We ran PBE0@PBE on Ge2SiN4 (P21/m) and found that its calculated smallest direct gap is 5.243 eV.
When trigonal LuAlP₂ (#156) is calculated with WC, the volume is 24.4 Å³ per atom.
When L12 NbZn₃ is calculated with GGA-PBE, the volume is 15.2 Å³ per atom. Measurements on it find a volume of 15.22 Å³/atom (diffraction).
We ran r²SCAN on cubic NaAs₂ (#227) and found that its volume is 21.5 Å³ per atom.
When NaSbOSe (R3m) is calculated with WC (remark: without LO-TO splitting), the top optical phonon is 289 cm⁻¹.
We ran PBE+D3(BJ) on hexagonal ZrSSe (#186) and found that its calculated band gap is 0.52 eV. Experiment gives ZrSSe (P-3m1) a band gap of 1.46 eV (single crystal, n-type, approximate).
When trigonal In₄Te₂SeS (#156) is calculated with PBE+D3(BJ), the lowest optical phonon at the zone centre (negative if imaginary) is 17.71 cm⁻¹.
When monoclinic Sc₃Zn₂InO₈ (#8) ((010)-plane biaxial strain: +1%) is calculated with GGA-PBE, the hole mass (harmonic mean over directions) is 1.362 m_e, the energy relative to the unstrained cell is 1.459 meV/atom and the mean in-plane stress, positive in tension is 2.023 GPa.